r2SCAN meta-GGA run on alpha-molybdenum disilicide (I4/mmm) finished: C12 = 114 GPa, C13 = 93.3 GPa; vs experiment: C12 104.2 GPa, C13 83.8 GPa